First-principles data

r2SCAN predicts that a (31$\bar{1}$) slab of MnRh$_{4}$Sn$_{6}$ (No. 121) has a surface energy of 1.18 J/m2.
r2SCAN gives Sc$_{6}$CoGe$_{2}$ (No. 189) a largest atomic moment of 0.38 μB, a magnetisation of 0.12 T and a size of the spin polarisation at Fermi level of 81 %.
HSE06 predicts that Cu$_{3}$Ga$_{3}$Te$_{4}$Se$_{2}$ (No. 5) has a computed band gap of 1.31 eV.
G0W0 from r2SCAN gives Ca2V2O7 (P-1) a computed excess of the least direct gap over the band gap by G0W0, before the exciton of 0.04 eV.
r2SCAN gives LaCu$_{4}$Ga (No. 65) a bulk modulus of 106 GPa.
r2SCAN+rVV10 gives BaTeS$_{3}$ (No. 62) a volume of 28.2 Å³/atom.
r2SCAN+DMFT at 600 K with U = 6.1 eV and a fixed double counting predicts that Zr$_{4}$MnCu (No. 97) (u: 6.1, double counting: fixed, bands: r2scan, kelvin: 600) has a magnetic ions' share of the states at the poorer edge of the gap by DMFT, taken as 0 if there is no gap or a wide band sets it of 0.00 %.
r2SCAN predicts that CaNi$_{3}$Zn$_{2}$ (No. 65) has a volume of 14.5 Å³/atom.
r2SCAN+rVV10 predicts that a (111) slab of In$_{2}$SnS (No. 122) has a surface energy of 0.59 J/m2.
r2SCAN+U predicts that inverse spinel MgGa$_{2}$O$_{4}$ (No. 74) has a bulk modulus of 197 GPa. As measured, MgGa2O4 (spinel, Fd-3m) has a bulk modulus of 192 GPa (single crystal, 298 K, derived from measured elastic stiffnesses).
r2SCAN+rVV10 predicts that Ag$_{3}$MoSe$_{4}$ (No. 215) has a density of 5.27 g/cm³, an energy above competing phases of 201 meV/atom, a cohesive energy of 3.45 eV/atom and a states at Fermi level of 0.42 per eV per atom.
DD-RSH-CAM with spin-orbit coupling predicts that InGeSe (R-3m) has a computed band gap of 0.91 eV.
r2SCAN gives ZnBe2Te3 (Cc) a bulk modulus of 56 GPa.
revTPSS predicts that Sc$_{4}$PdZn$_{3}$ (No. 123) has a volume of 18.0 Å³/atom.
PBEsol+DMFT at 600 K, paramagnetic predicts that Ba$_{3}$Mn$_{2}$RuO$_{9}$ (No. 12) (double counting: following, bands: pbesol, kelvin: 600) has a gap of the paramagnet by DMFT of 0.0 eV, a paramagnet's largest lasting local moment along one axis by DMFT of 3.04 μB and a largest instantaneous local moment along one axis by DMFT of 3.24 μB.
r2SCAN gives VMn3P4 (Pm) a mean voltage with Li down to 0.05 V of 0.67 V, a capacity for Li down to 0.05 V of 947 mAh/g and a change of volume with Li down to 0.05 V of 173 %.
r2SCAN predicts that NiPd$_{2}$ (No. 139) has a net moment of 0.54 μB/atom.
DD-r2SCANH with spin-orbit coupling predicts that ZnBeGe$_{2}$N$_{4}$ (No. 82) has an excess of the least direct gap over the band gap by DD-r2SCANH of 0.00 eV.
r2SCAN predicts that CsCuO (No. 139) has an energy of formation of -1.07 eV/atom.
HSE06 gives Y$_{3}$InO$_{6}$ (No. 206) a computed band gap of 3.99 eV. Measurements on Y1.5In0.5O3 (alloy, Ia-3) find a band gap of 4.7 eV (film, UV-vis transmission).
r2SCAN+rVV10 gives ZrSe$_{2}$Cl$_{2}$ (No. 12) an energy of formation of -1.59 eV/atom.
AMSET (on r2SCAN's bands) gives wurtz-stannite Li$_{2}$CdSiS$_{4}$ a mobility of electrons in the cell of 76.9 cm²/(V s) and a mobility of holes in the cell of 5.4 cm²/(V s).
r2SCAN gives ScAsO$_{3}$ (No. 161) an energy of formation of -2.31 eV/atom.
r2SCAN predicts that a (221) slab of Ti$_{2}$MnRh (No. 225) (spin polarization neglected) has a surface energy of 2.95 J/m2.